## tungsten dioxydibromide in Pmma, orthorhombic, +1% [100] uniaxial strain
rev-vdW-DF2 results
lattice parameter a: 7.620 Å
unit-cell parameter b: 8.550 Å
c-axis lattice parameter: 3.862 Å
density: 4.959 g/cm3
average nearest-neighbor distance ⟨dNN⟩: 2.091 Å
shortest O–neighbor distance in the first coordination shell: 1.794 Å

## Nb3Mo3PtAl in R3, +2% uniaxial strain along [0001]
PBE results
lattice parameter a: 7.154 Å
c-axis lattice parameter: 8.953 Å
density: 9.899 g/cm3
average nearest-neighbor distance ⟨dNN⟩: 2.599 Å
shortest Mo–neighbor distance in the first coordination shell: 2.527 Å
first-shell Mo bond distance (max.): 3.175 Å

## ditantalum nitride in P-3m1, trigonal
PBEsol results
lattice parameter a: 3.082 Å
c-axis lattice parameter: 4.821 Å
density: 15.74 g/cm3
average nearest-neighbor distance ⟨dNN⟩: 2.160 Å
shortest Ta–neighbor distance in the first coordination shell: 2.160 Å
first-shell Ta bond distance (max.): 2.160 Å
lab value: a = 3.048, c = 4.918 Å (Mo2C type, pseudohexagonal); Ta2N (hexagonal): density 15.78 g/cm³

## GaIn2P3 in Imm2, orthorhombic
PBEsol results
lattice parameter a: 4.042 Å
unit-cell parameter b: 12.15 Å
c-axis lattice parameter: 5.743 Å
density: 4.619 g/cm3
average nearest-neighbor distance ⟨dNN⟩: 2.420 Å
shortest In–neighbor distance in the first coordination shell: 2.528 Å

## W2Si3C5 in I-4m2, tetragonal, -3% isotropic strain within the (001) plane
r2SCAN results
lattice parameter a: 3.053 Å
c-axis lattice parameter: 23.70 Å
density: 7.700 g/cm3
average nearest-neighbor distance ⟨dNN⟩: 1.904 Å
shortest W–neighbor distance in the first coordination shell: 1.977 Å
first-shell W bond distance (max.): 2.068 Å

## MnFe7 in P2/m, +3% biaxial strain in the (001) plane
PBE results
lattice parameter a: 2.525 Å
unit-cell parameter b: 4.140 Å
c-axis lattice parameter: 9.137 Å
density: 7.802 g/cm3
average nearest-neighbor distance ⟨dNN⟩: 2.428 Å
shortest Fe–neighbor distance in the first coordination shell: 2.415 Å

## Al13Os4 in C2/m, +0.75% uniaxial strain along [100]
PBE results
lattice parameter a: 17.85 Å
unit-cell parameter b: 4.233 Å
c-axis lattice parameter: 7.808 Å
density: 6.956 g/cm3
average nearest-neighbor distance ⟨dNN⟩: 2.568 Å
shortest Al–neighbor distance in the first coordination shell: 2.494 Å

## Nb2TaN3 in Immm, orthorhombic, under 2 GPa
r2SCAN results
lattice parameter a: 3.106 Å
unit-cell parameter b: 4.394 Å
c-axis lattice parameter: 9.399 Å
density: 10.59 g/cm3
average nearest-neighbor distance ⟨dNN⟩: 2.171 Å
shortest Ta–neighbor distance in the first coordination shell: 2.139 Å

## MoNbS4 in P-6m2, hexagonal, -1.5% [11-20] uniaxial strain
PBE+D3(BJ) results
lattice parameter a: 3.223 Å
c-axis lattice parameter: 11.96 Å
density: 4.944 g/cm3
average nearest-neighbor distance ⟨dNN⟩: 2.424 Å
shortest Nb–neighbor distance in the first coordination shell: 2.442 Å
first-shell Nb bond distance (max.): 2.451 Å

## SnAg3P7 in P21/m, monoclinic
r2SCAN results
lattice parameter a: 6.378 Å
unit-cell parameter b: 11.13 Å
c-axis lattice parameter: 6.531 Å
density: 4.971 g/cm3
average nearest-neighbor distance ⟨dNN⟩: 2.310 Å
conventional unit cell angle β: 108.3 degrees
lab value: a = 6.36, b = 11.071, c = 6.518 Å (diffraction structure determination, on the paper's own axes)

## ordered Sn0.625Si0.375 in P3m1, trigonal, -0.75% isotropic strain within the (0001) plane
PBEsol results
lattice parameter a: 4.265 Å
c-axis lattice parameter: 14.34 Å
density: 4.983 g/cm3
average nearest-neighbor distance ⟨dNN⟩: 2.579 Å
shortest Sn–neighbor distance in the first coordination shell: 2.600 Å
first-shell Sn bond distance (max.): 2.821 Å

## tetragonal YC2 in I4/mmm
PBEsol results
lattice parameter a: 3.624 Å
c-axis lattice parameter: 6.150 Å
density: 4.644 g/cm3
average nearest-neighbor distance ⟨dNN⟩: 1.675 Å
lab value: a = 3.664, c = 6.169 Å (CaC2 type, 297 K, neutron diffraction), density 4.58 g/cm³ (X-ray density)

## AgCr4NaO8 in Pmmn, orthorhombic
PBE+U results
lattice parameter a: 5.979 Å
unit-cell parameter b: 11.53 Å
c-axis lattice parameter: 5.106 Å

## ZnSiPAs in R3m, rhombohedral, -2% isotropic strain within the (0001) plane
PBE results
lattice parameter a: 3.825 Å
c-axis lattice parameter: 19.31 Å
density: 4.058 g/cm3
average nearest-neighbor distance ⟨dNN⟩: 2.338 Å
shortest As–neighbor distance in the first coordination shell: 2.303 Å
first-shell As bond distance (max.): 2.360 Å

## HgCdSTe in P3m1, trigonal
PBEsol results
lattice parameter a: 4.373 Å
c-axis lattice parameter: 7.172 Å
density: 6.609 g/cm3
average nearest-neighbor distance ⟨dNN⟩: 2.605 Å
shortest Te–neighbor distance in the first coordination shell: 2.762 Å
first-shell Te bond distance (max.): 2.808 Å

## rock-salt SrTe in Fm-3m, +1% uniaxial strain along [111]
PBE results
lattice parameter a: 6.733 Å
density: 4.685 g/cm3
average nearest-neighbor distance ⟨dNN⟩: 3.366 Å
shortest Sr–neighbor distance in the first coordination shell: 3.366 Å
first-shell Sr bond distance (max.): 3.366 Å
strain averaged over the two transverse directions: -0.298 %
lab value: unstrained SrTe (NaCl type, Fm-3m): a = 6.66 Å (298 K); unstrained SrTe (rock-salt, Fm-3m): density 4.83 g/cm³

## AlB2N2P in Imm2
PBEsol results
remark: doubtful: the k-mesh, or the interpolation on it, may be too coarse
lattice parameter a: 2.558 Å

## Sn2VS6 in P-3m1, trigonal, under 1 GPa
rev-vdW-DF2 results
lattice parameter a: 3.554 Å
c-axis lattice parameter: 16.88 Å
density: 4.323 g/cm3
average nearest-neighbor distance ⟨dNN⟩: 2.513 Å
shortest Sn–neighbor distance in the first coordination shell: 2.556 Å
first-shell Sn bond distance (max.): 2.557 Å

## tantalum pentoxide in Cmmm, orthorhombic
PBE results
lattice parameter a: 3.871 Å
unit-cell parameter b: 13.14 Å
c-axis lattice parameter: 3.889 Å
density: 7.418 g/cm3
average nearest-neighbor distance ⟨dNN⟩: 1.949 Å
shortest Ta–neighbor distance in the first coordination shell: 1.915 Å
lab value: Ta2O5 (phase not stated): density 7.93 g/cm³ (298 K)

## In2YAl3N6 in Cm, -0.5% biaxial strain in the (001) plane
PBEsol results
lattice parameter a: 12.28 Å
unit-cell parameter b: 3.327 Å
c-axis lattice parameter: 7.871 Å
density: 5.140 g/cm3
average nearest-neighbor distance ⟨dNN⟩: 1.958 Å
shortest Y–neighbor distance in the first coordination shell: 2.158 Å

## Ni2Cs2Cl3I3 in Cm, monoclinic, spin-paired calculation
PBE results
lattice parameter a: 13.70 Å
unit-cell parameter b: 7.752 Å
c-axis lattice parameter: 6.257 Å
density: 4.351 g/cm3
average nearest-neighbor distance ⟨dNN⟩: 2.755 Å

## Sb2SeTe2, 2D slab
PBEsol results
lattice parameter a: 4.155 Å
average nearest-neighbor distance ⟨dNN⟩: 2.936 Å
z_max − z_min of the atomic positions: 7.226 Å
shortest Se–neighbor distance in the first coordination shell: 2.804 Å
first-shell Se bond distance (max.): 2.804 Å

## Zn3Sn2HgO6 in Pmm2, orthorhombic, under 6 GPa
PBE+D3(BJ) results
lattice parameter a: 3.244 Å
unit-cell parameter b: 10.65 Å
c-axis lattice parameter: 4.609 Å
density: 7.615 g/cm3
average nearest-neighbor distance ⟨dNN⟩: 2.020 Å
⟨dNN⟩ (Hg site, 2-fold coordination): 2.339 Å

## Cd4ZnTe5 in Imm2, -3% biaxial strain in the (001) plane
r2SCAN results
lattice parameter a: 4.427 Å
unit-cell parameter b: 22.21 Å
c-axis lattice parameter: 6.718 Å
density: 5.798 g/cm3
average nearest-neighbor distance ⟨dNN⟩: 2.745 Å
shortest Te–neighbor distance in the first coordination shell: 2.639 Å

## ordered W0.5Mo0.5S2, 2D slab, +0.75% in-plane uniaxial strain perpendicular to the shortest lattice vector
PBEsol results
lattice parameter a: 3.139 Å
unit-cell parameter b: 5.487 Å
average nearest-neighbor distance ⟨dNN⟩: 2.395 Å
z_max − z_min of the atomic positions: 3.119 Å
shortest W–neighbor distance in the first coordination shell: 2.397 Å
first-shell W bond distance (max.): 2.397 Å

## zirconium ditelluride in P-3m1, trigonal
PBE+D3(BJ) results
lattice parameter a: 3.877 Å
c-axis lattice parameter: 6.540 Å
density: 6.757 g/cm3
average nearest-neighbor distance ⟨dNN⟩: 2.887 Å
lab value: a = 3.95 Å (CdI2 type), density 6.38 g/cm³

## In4Cl3Br in P4/mmm, at 1.5 GPa
PBEsol results
lattice parameter a: 3.720 Å
c-axis lattice parameter: 14.77 Å
density: 5.245 g/cm3
average nearest-neighbor distance ⟨dNN⟩: 3.201 Å
shortest In–neighbor distance in the first coordination shell: 3.187 Å
first-shell In bond distance (max.): 3.946 Å

## Cr4KCsAs4 in C2/m, monoclinic
PBE results
lattice parameter a: 16.81 Å
unit-cell parameter b: 3.790 Å
c-axis lattice parameter: 6.722 Å
density: 5.375 g/cm3
average nearest-neighbor distance ⟨dNN⟩: 2.618 Å
conventional unit cell angle β: 101.4 degrees

## ordered Hf0.25Zr0.75O2 in Amm2, orthorhombic, -0.5% isotropic strain within the (010) plane
r2SCAN results
lattice parameter a: 3.575 Å
unit-cell parameter b: 7.212 Å
c-axis lattice parameter: 10.37 Å
density: 7.204 g/cm3
average nearest-neighbor distance ⟨dNN⟩: 2.069 Å
shortest O–neighbor distance in the first coordination shell: 2.054 Å

## WTaC2 in P4/mmm, tetragonal, +1.2% isotropic strain within the (001) plane
PBEsol results
lattice parameter a: 3.148 Å
c-axis lattice parameter: 4.368 Å
density: 14.92 g/cm3
average nearest-neighbor distance ⟨dNN⟩: 2.184 Å
shortest W–neighbor distance in the first coordination shell: 2.184 Å
first-shell W bond distance (max.): 2.226 Å

## HfZrGe2Se8 in Pmm2, at 7.5 GPa
PBEsol results
lattice parameter a: 3.503 Å
unit-cell parameter b: 5.090 Å
c-axis lattice parameter: 13.94 Å
density: 6.994 g/cm3
average nearest-neighbor distance ⟨dNN⟩: 2.527 Å
⟨dNN⟩ (Ge site, 6-fold coordination): 2.559 Å

## CuLi3B4C4 in P2/m, monoclinic, +3% [001] uniaxial strain
PBE results
lattice parameter a: 4.773 Å
unit-cell parameter b: 2.764 Å
c-axis lattice parameter: 7.688 Å
density: 2.967 g/cm3
average nearest-neighbor distance ⟨dNN⟩: 1.798 Å
shortest B–neighbor distance in the first coordination shell: 1.589 Å